Within GGA-PBE, Ag₂In (space group P6₃/mmc) is found to have a volume of 20 Å³ per atom.
K₂Ag₂SeTe (space group P4mm) was studied in GGA-PBEsol, where its volume equals 27 Å³ per atom.
Experimentally, unstrained Bi8Te9 (R-3m) has a volume of 34.02 Å³/atom (diffraction). Bi₈Te₉ (space group R3̄m) (+1.5% equibiaxial strain in (0001)) was studied in PET-MAD-S 1.6+D3(BJ) (machine-learned potential), where its volume equals 35 Å³ per atom.
LiSrLaTi3O9 (space group P3m1) was studied in SevenNet-0 (machine-learned potential), where its volume equals 12 Å³ per atom.
As measured, YRh (Pm-3m) has a volume of 19.77 Å³/atom (diffraction). Within SevenNet-0 (machine-learned potential), B2 YRh (space group Pm-3m) is found to have a volume of 20 Å³ per atom.
Within r²SCAN, Hf2Zr3C5 (space group R-3m) is found to have a volume of 13 Å³ per atom.
ordered AlAs₀.₂₅Sb₀.₇₅ (space group P4̄3m) was studied in PBE+D3(BJ), where its volume equals 27 Å³ per atom.
Within PBE+U, EuAu₄Pb₆ (space group I4̄2m) is found to have a volume of 30 Å³ per atom.
ordered Zr₀.₂₅Ti₀.₇₅O₂ (space group Cm) was studied in GFN1-xTB (tight binding), where its volume equals 11 Å³ per atom.
CrNi₃ (space group R3̄m) was studied in PET-OMat-S (machine-learned potential), where its volume equals 11 Å³ per atom.
Within GGA-PBE, ordered Sn₀.₄Ge₀.₃Si₀.₃ (space group Imm2) is found to have a volume of 27 Å³ per atom.
Measurements on unstrained LaRuSi (P4/nmm) find a volume of 20.92 Å³/atom (diffraction). LaRuSi (space group P4/nmm) (-1.5% equibiaxial strain in (001)) was studied in SevenNet-0 (machine-learned potential), where its volume equals 21 Å³ per atom.
Within rev-vdW-DF2, B₃N₂P (space group Cm) is found to have a volume of 10 Å³ per atom.
W₄GaTe₈ (space group F4̄3m) was studied in GGA-PBE, where its volume equals 25 Å³ per atom.
Within PBE+D3(BJ), HfSn₃S₂Se₆ (space group P3m1) (+1.6% equibiaxial strain in (0001)) is found to have a volume of 25 Å³ per atom.
B2 lithium auride (+1% equibiaxial strain in (111)) was studied in AM05, where its volume equals 15 Å³ per atom.
Within GGA-PBE, ordered Sc₀.₅In₀.₅N (space group P3m1) is found to have a volume of 15 Å³ per atom.
Within PBE+D3(BJ), Sb₂PI (space group P3m1) (pressurized to 4.5 GPa) is found to have a volume of 25 Å³ per atom.
ordered Si₀.₅Ge₂.₅N₄ (space group R3̄m) was studied in GGA-PBEsol, where its volume equals 10 Å³ per atom.
As measured, GaP (F-43m) has a volume of 20.24 Å³/atom (diffraction). Within GGA-PBE, zinc-blende gallium phosphide is found to have a volume of 21 Å³ per atom.
Ge4SSe3 (space group Pm) was studied in rev-vdW-DF2, where its volume equals 23 Å³ per atom.
titanium orthosilicate (space group F222) was studied in GGA-PBEsol, where its volume equals 17 Å³ per atom.
Ti₂NiAl₅ (space group P2) was studied in DFT-LDA, where its volume equals 15 Å³ per atom.
Within GGA-PBEsol, LiBaAs (space group P6̄m2) (-2.4% equibiaxial strain in (0001)) is found to have a volume of 25 Å³ per atom.